Computed values

At the GGA-PBEsol level, the wurtzite CdSe (11-20) surface (P6_3mc) (6.5 Å film) shows an ionization potential of 5.85 eV. In the lab, CdSe (P63mc) shows an ionisation energy of 6.62 eV (photoemission).

At the GGA-PBE level, the Al2CS (11-20) surface (R3m) (6.9 Å film) shows an ionization potential of 4.83 eV.

At the HSE06@PBE level, the (110) surface of 3C-SiC (F-43m) (9.2 Å film, hydrogen-capped) shows an ionization potential of 5.68 eV.

According to PBE0@PBE, the N-phase NbNaO3 (11-20) surface (8.1 Å film) has an ionization potential of 8.74 eV.

According to HSE06@PBE, the (0001) surface of SnO2 (P3221) (8.5 Å film) has an ionization potential of 8.91 eV. Experiment gives SnO2 (P42/mnm) an ionisation energy of 8.6 eV.

According to LDA, a 2D sheet of WO2 (P6_3/mmc) (4 layers) has an ionization potential of 6.44 eV.

At the LDA level, a 2D sheet of BiSbTe3 (P2_1/m) (2 layers) shows an ionization potential of 5.08 eV.

At the GGA-PBEsol level, a 2D sheet of 1T-PtSe2 (P-3m1) (2 layers) shows an ionization potential of 4.84 eV.